DFT results

r²SCAN gives the tantalum manganese silicide TaMnSi (Ima2) (non-spin-polarized) an atomic volume of 13.4 Å³ per atom.
PBEsol gives hcp Hf (P63/mmc) an atomic volume of 21.6 Å³ per atom. As measured, Hf (P63/mmc) has a volume of 22.35 Å³/atom (diffraction).